First-principles data

Formula, Space group, Method, Bulk modulus K [GPa], experiment
MgIn2SnO6, #164, PET-OMat-S+D3(BJ) (machine-learned potential), 88, -
MgZrRu4, #216, hybrid DFT (HSE06), 219, -
La2Y2BiSb, #74, PET-MAD-S 1.6 (machine-learned potential), 54, -
Ga2SeTe2, Cc, MACE-MPA-0 (machine-learned potential), 25, "Ga2SeTe2 (defect zincblende, semi-periodic 2D vacancy structures, F-43m): bulk modulus = 40.5 GPa (powder, 300 K, high-pressure X-ray diffraction in diamond anvil cell)"